Compound; Space group; System; Theory; Formation enthalpy [eV per atom]; experimental value
B4C; Cm; -; r2SCAN+rVV10; -0.13; B4C (R-3m): formation enthalpy -71.1 kJ/mol (298.15 K)
hexagonal Sc3PbN2; P63/mmc; -; r2SCAN+rVV10; -1.69; -
orthorhombic VMgO3; Cmcm; -; r2SCAN+U; -2.75; -
tetragonal SnGa2Te; I-42d; -; r2SCAN+rVV10; -0.17; -
monoclinic La3SbO3; C2/m; -; HSE; -2.97; -
Mn2Be3B2; Cmmm; -; r²SCAN; -0.18; -
FeB-type CuLa; -; -; r²SCAN; -0.17; -
rhombohedral SrKBr3; R-3; -; r2SCAN+rVV10; -2.22; -
orthorhombic IrPtO4; Cmmm; -; r²SCAN; -0.76; -
cubic Sn2Co6B; Fm-3m; -; r²SCAN; 0.09; -
IrSbSe4; C2/m; -; vdW-DF-cx; -0.28; -
monoclinic IrNaF5; C2/c; -; r²SCAN; -2.09; -
monoclinic Hf3Ca2O8; C2/m; -; r²SCAN; -3.63; -
Hf2TiN3; I4/mmm; -; r²SCAN; -1.90; -
orthorhombic Ga5Ni6Ce3; Immm; -; r²SCAN; -0.55; -
SrTi(BO3)2; R-3; -; r²SCAN; -3.05; -
Mg3(BO3)F3; P63/m; -; r2SCAN+rVV10; -3.38; -
perovskite VGdO3; -; -; r2SCAN+U; -3.23; -
mullite-type Al4Bi2O9; -; -; r²SCAN; -2.66; -
B2 TiCo; Pm-3m; no spin; r²SCAN; -0.25; TiCo (Pm-3m): formation enthalpy -82.6 kJ/mol (298 K, direct synthesis calorimetry)
orthorhombic GaCa2N; Cmcm; -; r²SCAN; -0.77; -
rhombohedral Ti3MnSe6; R-3; -; r²SCAN; -1.27; -
tetragonal ZnCa2N2; I4/mmm; -; r²SCAN; -0.87; formation enthalpy -0.785 eV/atom (298 K, calorimetry)
tetragonal SnGd4Se3; I4/mmm; -; HSE; -1.69; -
orthorhombic Ti3GeO8; C222; -; r²SCAN; -2.92; -
orthorhombic Ga4Pu; Imma; -; r²SCAN; -0.38; -
trigonal V2FeAg2RbO8; P-3; -; r2SCAN+U; -1.84; -
monoclinic Sb2TeSe2; C2/m; -; rev-vdW-DF2; -0.20; -
orthorhombic ZrSe5; Cmcm; NSP calculation; r²SCAN; -0.79; -
LaNiAs2; P4/nmm; -; r²SCAN; -1.00; -
rhombohedral Sn2Te5; R3m; -; rev-vdW-DF2; -0.15; -
tetragonal Mn8Ge; I4/mmm; -; r²SCAN; -0.04; -